Calculated properties

compound & symmetry & system & method & remark & result & expt. \\
\hline
TaAu$_{3}$ & P4/mmm, tetragonal & - & r²SCAN & - & phonon-induced electrical resistivity parallel to the basal plane at 300 K 10.36 micro-ohm cm; c-axis resistivity due to electron-phonon scattering at 300 K 18.14 micro-ohm cm; e-ph coupling constant 0.403; electron mean free path at 300 K 8.576 nm & - \\
SrCaTe$_{2}$ & R3m, rhombohedral & - & PBEsol & - & energy difference ΔE with respect to the P4/mmm phase 50.57 meV per atom & - \\
Hf$_{2}$PtS$_{6}$ & P$\bar{3}$m1, trigonal & - & r2SCAN+D3(BJ) & - & V/N 21 A^3/atom & - \\
Y$_{2}$CoNiSe$_{6}$ & R$\bar{3}$, rhombohedral & - & HISS+SOC & - & V/N 20 A^3/atom & - \\
MgScCu4 & F-43m & - & r²SCAN & - & V/N 14 A^3/atom & - \\
Bi4Te3S3 & Pmn21 & - & LDA & doubtful & CBM effective mass 0.26 m0 & - \\
YNiC$_{2}$ & Amm2, orthorhombic & - & PBEsol & - & minimum optical phonon frequency ω$_{min}$ at the Γ point (imaginary modes negative) 200.1 cm⁻¹ & - \\
SrYCd$_{4}$ & I$\bar{4}$m2, tetragonal & with the lattice vectors of SrYGa$_{4}$ & r²SCAN & - & average nearest-neighbour interatomic distance 2.732 Å; Cd-site bond length averaged over the 3 nearest neighbours 2.482 Å & - \\
tetragonal CaSnN2 & No. 122 & - & AK13 & - & hole effective mass m$_{h}$* harmonically averaged over directions 1.800 m0 & - \\
LaCd & R$\bar{3}$m, rhombohedral & - & r²SCAN & - & V/N 30 A^3/atom & LaCd (Pm-3m): volume = 29.66 Å³/atom (diffraction) \\
η-AuSn$_{4}$ & Ccce, orthorhombic & biaxially strained by +1.6% in the (010) plane & AM05 & - & computed energy band gap 0.0 eV & - \\
TaRu$_{2}$In & Fm$\bar{3}$m, cubic & - & HSE06 & doubtful & computed smallest valence-to-conduction band gap at the same k-point 0.462 eV & - \\
Pb2CdSSe2 & I4mm & - & MACE-MPA-0 (machine-learned potential) & without LO-TO splitting & highest Γ-point phonon frequency 179 cm⁻¹ & - \\
WNi$_{3}$Ga$_{2}$ & P4/mmm, tetragonal & - & PBEsol & - & bulk modulus B 209 GPa & - \\
Be2CdSSe2 & Cmc21 & - & HSE06 & - & computed energy band gap 3.6 eV & - \\
W$_{3}$Ni$_{2}$ & C2/m, monoclinic & - & HISS & - & θ$_{D}$ from the mean sound velocity 382.6 K & - \\
B2Al4N3As3 & P3m1 & - & PBEsol & without LO-TO splitting & highest Γ-point phonon frequency 1017 cm⁻¹ & - \\
EuAgSeF & P4/nmm, tetragonal & - & HSE06 & without LO-TO splitting & highest Γ-point phonon frequency 276 cm⁻¹ & - \\
Rb2HfBr6 & I4/m & - & PET-OMat-S (machine-learned potential) & - & minimum optical phonon frequency ω$_{min}$ at the Γ point (imaginary modes negative) 13.87 cm⁻¹ & - \\
Mg4GeS5 & I4 & - & vdW-DF-cx & doubtful: it includes the strain energy of another functional's geometry & formation energy from the elements -1.4 eV/atom & - \\
AlVO4 & Cmcm & - & PET-OMAD-S (machine-learned potential) & - & isotropic shear modulus μ (Hill approximation) 86.82 GPa; aggregate Young's modulus Y (VRH) 206.3 GPa; largest normal-mode wavenumber at the simulation cell's Brillouin-zone center 970.6 cm⁻¹; Poisson's ratio (Hill) 0.188; polycrystalline longitudinal sound velocity 7.878 km s⁻¹; shear sound speed (polycrystalline) 4.881 km s⁻¹ & - \\
LuGeNO$_{2}$ & Imma, orthorhombic & - & PBEsol & - & computed smallest valence-to-conduction band gap at the same k-point 1.566 eV & - \\
Ta2N & P63/mmc & on the lattice of Re2N & HSE06 & - & computed energy band gap 0.0 eV & unstrained Ta2N (phase not stated): band gap = 0 eV (metallic, no gap) \\
Ga$_{3}$P$_{2}$As & I$\bar{4}$m2, tetragonal & - & PBEsol & - & minimum optical phonon frequency ω$_{min}$ at the Γ point (imaginary modes negative) 79.08 cm⁻¹ & - \\